dolomite CaMgC2O6 (space group R-3) | DFT (r2SCAN) (remark: without LO-TO splitting) | highest Γ-point phonon frequency 1453 cm^-1 [observed: highest zone-centre phonon = 1441 cm⁻¹ (295 K, Raman)]
MgZn3STe3 (space group R3m) | hybrid DFT (HSE06) | computed band gap 1.59 eV
tetragonal Ca2AuCu4As3 (space group P-4m2) | DFT (PBEsol) | cell volume per atom 17.4 A^3/atom
monoclinic YAgSSe (space group P2_1), at 8 GPa | mTASK | effective mass of electrons 0.47 m0
cubic FeAu (space group Pm-3m) | rSCAN (remark: not the ground state; doubtful: it includes the strain energy of another functional's geometry) | energy difference ΔE with respect to the P4/mmm phase 123.7 meV/atom
tetragonal W5MoNi2 (space group P-4m2) | EAM (force field) | cell volume per atom 15.5 A^3/atom
tetragonal MnZn (space group P4/mmm), spins up-up-down | PBEsol+SOC | D(E) averaged from about 0.4 eV below to about 0.4 eV above EF 1.003 states/eV per atom | largest local magnetic moment (spin contribution) 2.966 μ_B | largest orbital moment magnitude on any atom 0.015 μ_B | energy difference ΔE with respect to the FM-initialised solution 115.5 meV per Mn atom [observed: Mn0.50Zn0.50 (alloy, β1, CsCl type, Pm-3m): ordered moment = 3.4 μB (for Mn, canted, total Mn moment, neutron diffraction)]
monoclinic TeSO4 (space group C2/c) | rev-vdW-DF2 | cell volume per atom 18.6 A^3/atom
Zn3TlInSe6 (space group R3) | B3PW91 | computed band gap 1.71 eV
monoclinic C5H4Br2OS2 (space group C2/c) | rVV10 | lowest q = 0 optical phonon frequency ν_opt (minus sign if imaginary) 40.98 cm^-1
monoclinic SO4 (space group C2/c) | rev-vdW-DF2 | net magnetic moment μ 0.40 μB/atom
hexagonal PtBi (space group P6_3/mmc), on the lattice of PtSb | DFT (r2SCAN) | average distance from each atom to its closest neighbor 2.770 Å | mean Bi-site bond distance (CN = 6) 2.781 Å
hexagonal Hf3PdCoCuAl3 (space group P-6) | DFT (r2SCAN) | cell volume per atom 16.1 A^3/atom
monoclinic Tl4CdHgS4 (space group P2/m), on the lattice of Tl4CdHgSe4 | DFT (PBEsol) | median of the energy distribution of optical transitions 3.478 eV
orthorhombic AgNaIn2Te4 (space group Amm2) | B3PW91 (remark: doubtful: it includes the strain energy of another functional's geometry) | total-energy difference E − E(ordered I-42m) 7.815 meV/atom
trigonal ScGaAl2O6 (space group P-3m1), -1.5% uniaxial strain along [0001] | DFT (r2SCAN) | computed direct band gap 4.154 eV
PdPtSe2O6 (space group P-1), -3% uniaxial strain along [001], other dimensions held | B1WC | computed direct band gap 2.630 eV
tetragonal CsAuC2 (space group P4_2/mmc) | DFT (PBEsol) (remark: without LO-TO splitting) | highest Γ-point phonon frequency 2002 cm^-1 [observed: CsAuC2 (P4/mmm): highest zone-centre phonon = 1993 cm⁻¹ (powder, Raman)]
K3AlF6 (space group Fm-3m), +2% biaxial strain in the (001) plane | hybrid DFT (HSE06) | cell volume per atom 16.6 A^3/atom
tetragonal Cd2SeTe (space group P4/nmm), +1.5% uniaxial strain along [100] | DFT (PBEsol) | cell volume per atom 24.7 A^3/atom
tetragonal Ta4Fe2NiPtSn4 (space group I-4) | DFT (PBEsol) | ΔEf -0.31 eV per atom
tetragonal Cu5Al4 (space group I4/mmm) | EAM (force field) (remark: without LO-TO splitting) | highest Γ-point phonon frequency 329 cm^-1
zircon-type YVO4, -2% biaxial strain in the (100) plane | SCAN+rVV10 | directionally averaged hole effective mass (harmonic mean) 4.292 m0
MnFe3N4 (space group Pmm2) | DFT (PBEsol) | total-energy difference E − E(ordered I-42m) -0.384 meV/atom
cubic MoNi7 (space group Fm-3m) | MACE-MPA-0 (machine-learned potential) | polycrystalline longitudinal elastic wave velocity vl 6.068 km s⁻¹ | polycrystalline transverse sound velocity 3.102 km s⁻¹ | Debye temperature from elastic constants 459.3 K
triclinic C4H5F3O3 (space group P-1), at 6 GPa | rVV10 (remark: doubtful) | effective mass of electrons 4.18 m0
tetragonal ZrTi2Si2 (space group P4/mbm), -2% uniaxial strain along [001] | DFT (r2SCAN) | D(E) averaged from about 0.2 eV below to about 0.2 eV above EF 0.736 states/eV per atom | strain energy per atom 3.113 meV/atom | σ_uniaxial (tensile > 0) -3.069 GPa
In3Al3As2Sb4 (space group P3m1), on the lattice of Ga3Al3As2Sb4 | DFT (r2SCAN) | Hill shear modulus 27.35 GPa | aggregate Young's modulus Y (VRH) 73.88 GPa | elastic stiffness c11 121.8 GPa | elastic stiffness c12 67.66 GPa | elastic stiffness c13 52.97 GPa
Fe2CoAlC (space group P4/mmm), at 3 GPa | DFT (PBEsol) | cell volume per atom 10.0 A^3/atom
monoclinic Ga3Al2N3P2 (space group Cm) | TPSS | computed direct band gap 0.352 eV
monoclinic K2Te5 (space group C2/m) | MACE-MPA-0 (machine-learned potential) | cell volume per atom 39.1 A^3/atom
Mg2GeO4 (space group I-42d) | rigid-ion Morse (force field) | cell volume per atom 12.4 A^3/atom [observed: Mg2GeO4 (Fd-3m): volume = 10.01 Å³/atom (diffraction)]